Calculated properties

Crystal, Space group, Case, lab value, Functional, Remark, Result
MgZn2SSe2, Imm2, "As incorporated on the Se sublattice (As_{Se}) (next to 4 Zn), 1 in 10", -, DD-r2SCANH, -, calculated max. energy gap near EF 1.879 eV; calculated HOMO-LUMO gap 1.326 eV; net spin magnetization integrated over the cell 1 μB; maximum local spin moment 0.321 μB
CsK2ScP2O8, P-3m1, -, -, r2SCAN+rVV10, -, calculated max. energy gap near EF 4.760 eV; calculated HOMO-LUMO gap 4.760 eV
RbNa2AcI6, R3, -, -, HSEsol, -, calculated max. energy gap near EF 4.733 eV; calculated HOMO-LUMO gap 4.733 eV
15R-ZnS, R3m, "Sb incorporated on the Zn sublattice (Sb_{Zn}) (site 2 of 5), 5% Sb", "undoped ZnS (sphalerite, F-43m): band gap 3.6 eV", HSE06, "doubtful: the run may have ended in a false, metastable or unconverged electronic or spin state", calculated max. energy gap near EF 1.553 eV; calculated HOMO-LUMO gap 0.000 eV
chalcopyrite CdSnAs2, -, "Si incorporated on the Sn sublattice (Si_{Sn}), 1 in 10", undoped CdSnAs2 (I-42d): band gap 0.26 eV, HISS+SOC, -, calculated max. energy gap near EF 0.715 eV; calculated HOMO-LUMO gap 0.715 eV
Na5LaW4O16, I41/a, -, -, HSEsol, -, calculated max. energy gap near EF 6.432 eV; calculated HOMO-LUMO gap 6.432 eV
WMoS3Se, -, nanosheet, -, HSE06, -, calculated max. energy gap near EF 2.154 eV; calculated HOMO-LUMO gap 2.154 eV
In3Ga2P2As3, Cm, "Ge incorporated on the P sublattice (Ge_{P}) (next to 2 Ga and 2 In), 1 in 6", -, HSE06, -, calculated max. energy gap near EF 0.918 eV; calculated HOMO-LUMO gap 0.000 eV
SrBi2O6, P-31m, "Zn substituting for Bi, 1 in 6", undoped SrBi2O6 (P-31m): optical gap 1.93 eV (diffuse reflectance), HSE06, doubtful, calculated max. energy gap near EF 1.128 eV
Co3B2O6, Pnnm, "Cu incorporated on the Co sublattice (Cu_{Co}) (site 1 of 2), 1 in 12", -, r2SCAN, not the ground state; doubtful, calculated max. energy gap near EF 0.748 eV
Sr3PbTe4, P4/mmm, -, -, evGW0@r2SCAN, -, calculated max. energy gap near EF 1.838 eV; calculated HOMO-LUMO gap 1.838 eV
enargite Cu3AsS4, -, "Ga incorporated on the Cu sublattice (Ga_{Cu}) (site 1 of 2), 1 in 12", undoped Cu3AsS4 (Pmn21): band gap 1.36 eV, HSE06, doubtful: the cell isn't fully relaxed, calculated max. energy gap near EF 0.932 eV; calculated HOMO-LUMO gap 0.932 eV
stibnite (Sb2S3), -, "Ir incorporated on the Sb sublattice (Ir_{Sb}) (3-fold site), 1 in 24", "undoped Sb2S3 (stibnite, Pnma): band gap 1.72 eV", DD-RSH-CAM, -, calculated max. energy gap near EF 1.652 eV; calculated HOMO-LUMO gap 1.652 eV
BaYF5, C2/c, "H incorporated on the F sublattice (H_{F}) (2-fold site), 1 in 20", -, r2SCAN+D3(BJ)-ATM, -, calculated max. energy gap near EF 5.718 eV; calculated HOMO-LUMO gap 5.718 eV
wolframite-type ScTaO4, -, "As incorporated on the O sublattice (As_{O}) (next to 2 Sc and 1 Ta), 1 in 16", -, CAM-B3LYP, -, calculated max. energy gap near EF 4.591 eV; calculated HOMO-LUMO gap 4.591 eV; net spin magnetization integrated over the cell 1 μB; maximum local spin moment 0.425 μB
Sr2HgP2, Cmc21, "Te incorporated on the P sublattice (Te_{P}) (8-fold site), 1 in 12", -, vdW-DF-cx, -, calculated max. energy gap near EF 0.418 eV; calculated HOMO-LUMO gap 0.000 eV